First-principles data

We ran r2SCAN+SOC on SrAg2PbGe (space group Imm2, #44) and found that its computed band gap is 0.00 eV. When La2PtNiZn4 (space group Amm2, #38) (on the lattice of La2PtAuZn4) is calculated with PBEsol+DMFT, the computed band gap is 0.00 eV. We ran DFT-LDA on CdHgZn4S6 (space group P3m1, #156) and found that its computed band gap is 0.70 eV. When As2S2Se (space group R3m) is calculated with HSE06+D3(BJ), the volume is 19.8 Å³/atom. When KAuP2 (space group Cm, #8) is calculated with hybrid DFT (HSE06), the computed smallest direct gap is 1.724 eV. When GaAlN2 (space group R-3m, #166) (at 6 GPa) is calculated with hybrid DFT (HSE06), the computed band gap is 3.60 eV. We ran DFT (r2SCAN) on Fr2NaH3 (space group I4/mmm, #139) and found that its electron effective mass is 0.71 m_e. When MgAu2AgAl2 (space group P-3m1, #164) is calculated with DFT (PBEsol), the bulk modulus is 108 GPa. When KHCl2 (space group R-3m) is calculated with DFT (PBEsol), the bulk modulus is 12 GPa. We ran PET-OMat-S (machine-learned potential) on NiIr5 (space group P-6m2, #187) and found that its lowest optical phonon at the zone centre (negative if imaginary) is 49.52 cm⁻¹. We ran hybrid DFT (HSE06) on La4Lu2O9 (space group P3m1, #156) (remark: doubtful: it includes the strain energy of another functional's geometry) and found that its formation energy is -3.50 eV/atom. When InB5P4As2 (space group P3m1) is calculated with PET-OMat-S (machine-learned potential), the lowest optical phonon at the zone centre (negative if imaginary) is 29.91 cm⁻¹. We ran DFT (r2SCAN) on Zn2PBr (space group I-42d, #122) (-1.5% uniaxial strain along [001], other dimensions held) (remark: without LO-TO splitting) and found that its highest zone-center phonon is 417 cm-1. We ran BEEF-vdW on B5N2P2As (space group I-4m2, #119) and found that its hole mass (harmonic mean over directions) is 0.301 m_e, its shear modulus (Hill average) is 172.2 GPa, its Young's modulus (Hill average) is 397.2 GPa, its elastic constant C11 is 434.3 GPa and its elastic constant C12 is 32.26 GPa. We ran MACE-MPA-0 (machine-learned potential) on MgRhNiIn (space group F-43m, #216) and found that its volume is 15.6 Å³/atom. We ran DFT-LDA on In2Bi2S5 (space group P-3m1, #164) and found that its density of states within about 0.2 eV of the Fermi level is 0.230 states/eV per atom. When AlGaSnI6 (space group R3, #146) is calculated with HSE06+D3(BJ), the computed smallest direct gap is 2.853 eV. We ran OFR2 on CrAs2 (chromium diarsenide) (space group C2/m, #12) (+1.5% uniaxial strain along [001]) and found that its volume is 15.1 Å³/atom. When Li6PN (space group P-3m1) (2 + 2 superlattice) is calculated with hybrid DFT (HSE06), the formation energy is -0.50 eV/atom. We ran DFT (r2SCAN) on Ti3Ru2Ga (space group P4/mmm, #123) (on the lattice of Ti3Fe2Ga) and found that its lowest optical phonon at the zone centre (negative if imaginary) is 125.0 cm⁻¹. We ran HSE12s on hexagonal Sc3In and found that its volume is 23.6 Å³/atom. When Sc3In (P63/mmc) is measured, the volume is 23.13 Å³/atom (diffraction). We ran hybrid DFT (HSE06) on TiGe (space group P63/mmc, #194) (remark: without LO-TO splitting) and found that its highest zone-center phonon is 322 cm-1. When Ag2MnSnS4 (space group I-42m) is calculated with DFT (r2SCAN), the magnetic moment is 0.00 μB/atom. When TiPtZn (space group Cmcm, #63) is calculated with DFT (PBEsol), the volume is 15.1 Å³/atom. When Al5PAsSb3 (space group R3m) is calculated with HSE12+SOC, the computed band gap is 1.09 eV. We ran MACE-MPA-0 (machine-learned potential) on Y6BiO12 (space group R-3) (-0.8% uniaxial strain along [0001]) and found that its volume is 14.3 Å³/atom. When UNI (space group P4/nmm) is calculated with vdW-DF2, the magnetic moment is 0.67 μB/atom. When Y4Ga2N (space group I4/mmm, #139) is calculated with vdW-DF2, the formation energy is -0.83 eV/atom. When Ta2TiAlN2 (space group P4/nmm, #129) is calculated with DFT (r2SCAN), the density of states within about 0.4 eV of the Fermi level is 0.516 states/eV per atom. When Ba2TaSnO6 (space group P4/mmm) (at 16 GPa) is calculated with DFT (r2SCAN), the density of states within about 0.2 eV of the Fermi level is 0.305 states/eV per atom. We ran optB88-vdW on SrAg2GaGe (space group Imm2, #44) and found that its density of states within about 0.2 eV of the Fermi level is 0.375 states/eV per atom. When CsOsF6 (cesium hexafluoroosmate(V)) (space group R-3m, #166) (on the lattice of FrOsF6) is calculated with DFT (r2SCAN) (remark: without LO-TO splitting), the highest zone-center phonon is 672 cm-1.